Computed values

TaWRu4Rh2 (space group P4/mmm) by HSE12s -> theoretical energy band gap 0.00 eV
Al2SeTe (space group P-6m2) by HSE06+D3 -> theoretical energy band gap 1.72 eV
intermetallic BaMg2Pt (space group R3m) by HSE06 -> theoretical energy band gap 0.00 eV
intermetallic PtAu2Zn (space group P4/mmm) by HSE06 -> theoretical energy band gap 0.00 eV
K2PtSe2 (space group Immm) by HSE06 -> theoretical energy band gap 1.99 eV
alpha-quartz germanium dioxide (space group P3121), uniaxial strain ∥ [1-100]: +0.8% by PBEsol+D3 -> theoretical energy band gap 3.49 eV; vs expt.: unstrained GeO2 (hexagonal, quartz type, P3121): band gap 6.6 eV
chalcopyrite CdSiAs2 (space group I-42d), +3% shear strain between [110] and [001] by B3LYP+SOC -> theoretical energy band gap 1.20 eV; vs expt.: unstrained CdSiAs2 (I-42d): band gap 1.55 eV
Hf3Pt2SSe9 (space group P3m1), uniaxial strain ∥ [1-100]: +1% by HSE06 -> theoretical energy band gap 0.72 eV